Calculated properties

HgMn2SeTe2 [Cm] by HSE06 (remark: not the ground state) => total magnetic moment per atom 1.67 μB/atom
Fe6ZnSi [P4/mmm], on the lattice of Fe6SnSi by PBEsol => total magnetic moment per atom 1.54 μB/atom
Co3MnB2 [Fmm2] by r2SCAN => total magnetic moment per atom 1.10 μB/atom
Ag2Ti3In [P4/mmm] by optB88-vdW (remark: doubtful) => total magnetic moment per atom 0.21 μB/atom
Pt5Mn [Cmmm], -1% biaxial strain in the (010) plane by HISS => total magnetic moment per atom 1.07 μB/atom
FeLaF6 [Fm-3m], +0.8% biaxial strain in the (110) plane by PBEsol+U => total magnetic moment per atom 0.62 μB/atom
Cr2YSiP [I4mm] by r2SCAN (remark: not the ground state) => total magnetic moment per atom 0.95 μB/atom
awaruite (FeNi3), -3% uniaxial strain along [110], other dimensions held by LDA => total magnetic moment per atom 1.13 μB/atom; vs experiment: unstrained Fe0.25Ni0.75 (Pm-3m): saturation moment per atom 1.22 μB (single crystal, 300 K, atomically ordered, volume magnetization)
Ta2MnVPt4 [Cmmm] by OFR2 (remark: doubtful) => total magnetic moment per atom 0.21 μB/atom
Pt3CoO6 [Cmmm] by r2SCAN+rVV10 (remark: not the ground state) => total magnetic moment per atom 0.30 μB/atom
TiPd5Si4 [P4/mmm] by r2SCAN+D3(BJ)-ATM => total magnetic moment per atom 0.12 μB/atom
AlNi6Si [P4/mmm] by optB88-vdW => total magnetic moment per atom 0.10 μB/atom
Cu2MnSnOSe3 [Cm] by HSE06 => total magnetic moment per atom 0.62 μB/atom
NiCo2Nb [P4/mmm] by LDA => total magnetic moment per atom 0.17 μB/atom
TaCo2Al [Fm-3m] by M06-SX => total magnetic moment per atom 0.50 μB/atom; vs experiment: saturation moment per atom 0.375 μB
CrVB4 [Pmmm] by r2SCAN => total magnetic moment per atom 0.28 μB/atom
CoCd2MgO4 [R3m] by LDA+U (remark: not the ground state) => total magnetic moment per atom 0.37 μB/atom
InVSbF6 [P3] by PBEsol+U+SOC => total magnetic moment per atom 0.33 μB/atom
MnVF6 [R-3] by PBEsol (remark: not the ground state) => total magnetic moment per atom 0.50 μB/atom
MnPb4 [Im-3m] by PBEsol+SOC => total magnetic moment per atom 0.74 μB/atom
AuCuBa2O4 [P4/mmm], -3% biaxial strain in the (100) plane, other dimensions held by PBEsol+D3(BJ) => total magnetic moment per atom 0.00 μB/atom
MnCoCaGe2 [I-4m2], +1.5% biaxial strain in the (001) plane by PBEsol+SOC => total magnetic moment per atom 0.44 μB/atom
AgRh [Pm-3m] by rVV10 => total magnetic moment per atom 0.55 μB/atom
ordered Mn3GaSn0.5Si1.5 [Cmmm] by PBEsol+SOC => total magnetic moment per atom 0.84 μB/atom
Ni5Fe [P-62m] by r2SCAN => total magnetic moment per atom 1.09 μB/atom
Pt7Ni2 [P-31m], +2.4% biaxial strain in the (11-20) plane by r2SCAN => total magnetic moment per atom 0.45 μB/atom
ordered Ti0.5Hf0.5Zn2 [F-43m] by LDA => total magnetic moment per atom 0.25 μB/atom
NbFePbSrO6 [F-43m] by OFR2 (remark: not the ground state) => total magnetic moment per atom 0.50 μB/atom
Fe5Hf [F-43m] by optPBE-vdW => total magnetic moment per atom 1.74 μB/atom
CaNiC [P42/mmc], on the lattice of CaNiN by HSE12s => total magnetic moment per atom 0.06 μB/atom
Ni2In-type CoMnGe, +0.8% biaxial strain in the (10-10) plane by AM05 => total magnetic moment per atom 1.10 μB/atom; vs experiment: CoMnGe (hexagonal Ni2In-type, P63/mmc): saturation moment per atom 0.9267 μB (literature measurement)
Cu2V [Cmcm], on the lattice of VAu2 by PBEsol => total magnetic moment per atom 0.00 μB/atom